Computed values

When SrGeOSe2 (P212121) is measured, the band gap is 3.16 eV (UV-vis diffuse reflectance). Calculations on orthorhombic SrGeOSe2 in P212121 with PBEsol with ACBN0's U's yield a theoretical electronic band gap from the ACBN0 pseudohybrid functional of 2.88 eV. In experiments on MoO3 (orthorhombic layered, Pnma), the band gap is 3.0 eV. Calculations on MoO3 in R3 with PBEsol with ACBN0's U's yield a theoretical electronic band gap from the ACBN0 pseudohybrid functional of 3.42 eV.